We ran DFT-LDA on MgZnO2 (space group P-6m2) (at 2 GPa) and found that its volume is 11 Å³ per atom.
When wurtzite cadmium(II) selenide (space group P63mc, hexagonal) ((10-10) biaxial strain, ε = +1%) is calculated with Stillinger-Weber (force field), the volume is 28 Å³ per atom. As measured, unstrained CdSe (P63mc) has a volume of 28.05 Å³/atom (diffraction).
We ran DFT (PBEsol) on cubic ScNbAl4 (space group F-43m, cubic) and found that its volume is 17 Å³ per atom.
We ran HSE06 hybrid DFT on roquesite (copper indium disulfide) and found that its volume is 22 Å³ per atom. Experimentally, CuInS2 (I-42d) has a volume of 21.22 Å³/atom (diffraction).
When tetragonal Al3NAs2 (space group I-4m2, tetragonal) is calculated with mBEEF, the volume is 18 Å³ per atom.
When tetragonal HfTiMoAu (space group P4mm, tetragonal) is calculated with DFT-LDA, the volume is 17 Å³ per atom.
We ran optPBE-vdW on tetragonal La2Pd2PNO2 (space group P4mm, tetragonal) and found that its volume is 17 Å³ per atom.
We ran r2SCAN meta-GGA on hexagonal AlScGa (space group P63/mmc, hexagonal) and found that its volume is 18 Å³ per atom.
We ran SOGGA11 on Ca4BiTe2Br (space group I4/mmm) (at 2 GPa) and found that its volume is 32 Å³ per atom.
We ran HSE06 hybrid DFT on NaTe (space group C2/m) and found that its volume is 31 Å³ per atom.
When orthorhombic YGaAl2N4 (space group Pmm2, orthorhombic) (under uniaxial strain of +2.4% in the [010] direction) is calculated with MACE-MPA-0+D3(BJ) (machine-learned potential), the volume is 12 Å³ per atom.
When trigonal KHf2N3 (space group P-3m1, trigonal) is calculated with mBEEF, the volume is 14 Å³ per atom.
We ran MS-PBEl on rhombohedral HfTeH2 (space group R3m, rhombohedral) and found that its volume is 14 Å³ per atom.
We ran DFT-LDA on hexagonal PbAt2 (space group P63mc, hexagonal) (under uniaxial strain of -1.2% in the [11-20] direction) and found that its volume is 41 Å³ per atom.
We ran r2SCAN meta-GGA on monoclinic Y2TaNbO8 (space group C2, monoclinic) and found that its volume is 12 Å³ per atom.
When tetragonal Nb2S (space group P4/nmm, tetragonal) is calculated with r2SCAN+D3(BJ), the volume is 17 Å³ per atom.